With DFT (r2SCAN), we obtain for NaBe2B (space group Fm-3m) a V/N of 10 Å³/atom.
With r²SCAN+U, we obtain for monoclinic KCoF4 (space group P2_1/m) a V/N of 16 Å³/atom.
Calculations on orthorhombic La4Co3O10 (space group Fmm2) with r²SCAN+U yield a V/N of 12 Å³/atom.
With DFT (r2SCAN), we obtain for tetragonal BaIn2Te4 (space group P4/nbm) a V/N of 39 Å³/atom.
With r²SCAN+U, we obtain for monoclinic RbMnO(TeO3) (space group C2/m) a V/N of 17 Å³/atom.
Calculations on rhombohedral FeSbF6 (space group R-3) with r²SCAN+U yield a V/N of 15 Å³/atom.
As measured, Bi2O3 (P-421c) has a volume of 16.91 Å³/atom (diffraction). Calculations on orthorhombic Bi2O3 (space group Pnma) with DFT (PBE) yield a V/N of 16 Å³/atom.
With DFT (PBE), we obtain for RbTlF4 (space group I41/amd) a V/N of 17 Å³/atom.
With DFT (PBE), we obtain for trigonal NiPtAl (space group P-3m1) a V/N of 13 Å³/atom.
With DFT (r2SCAN), we obtain for tetragonal YbPt2Si2 (space group P4/nmm) a V/N of 17 Å³/atom.
Calculations on tetragonal ZrReSi (space group I4/mmm) with DFT (PBE) yield a V/N of 17 Å³/atom.
With r²SCANh, we obtain for monoclinic KAgC2O5 (space group P2_1) a V/N of 13 Å³/atom.
Calculations on Ca6Rh (space group C2/m) with r²SCAN+rVV10 yield a V/N of 37 Å³/atom.
As measured, BaHBr (P4/nmm) has a volume of 25.79 Å³/atom (diffraction). With DFT (PBE), we obtain for tetragonal BaHBr (space group P4/nmm) a V/N of 26 Å³/atom.
With r²SCAN+rVV10, we obtain for monoclinic Rb2Tl2Al3F13 (space group P2_1/m) a V/N of 16 Å³/atom.
With DFT (r2SCAN), we obtain for triclinic Co3V2O9 (space group P-1) a V/N of 12 Å³/atom.
Calculations on orthorhombic CsCuThSe3 (space group Cmcm) with DFT (PBE) yield a V/N of 32 Å³/atom.
With r²SCAN+rVV10, we obtain for triclinic RbGaSn2S6 (space group P1) a V/N of 26 Å³/atom.
Calculations on TiCoZnAl4 (space group P4/mmm) with DFT (r2SCAN) yield a V/N of 15 Å³/atom.
With r²SCAN+U, we obtain for ZnNi6O8 (space group Cmmm) a V/N of 10 Å³/atom.
With r²SCAN+rVV10, we obtain for Mn2CuGe (space group P4/nmm) a V/N of 13 Å³/atom.
With r²SCAN+U, we obtain for rhombohedral K2CoVCl6 (space group R-3) a V/N of 24 Å³/atom.
Measurements on Li2MnO2 (P-3m1) find a volume of 9.38 Å³/atom (diffraction). With DFT (r2SCAN), we obtain for Li2MnO2 (space group I4/mmm) a V/N of 9 Å³/atom.
Experimentally, CuGaO2 (Pna21) has a volume of 11.90 Å³/atom (293 K, diffraction). Calculations on CuGaO2 (space group Pna21) with DFT (r2SCAN) yield a V/N of 12 Å³/atom.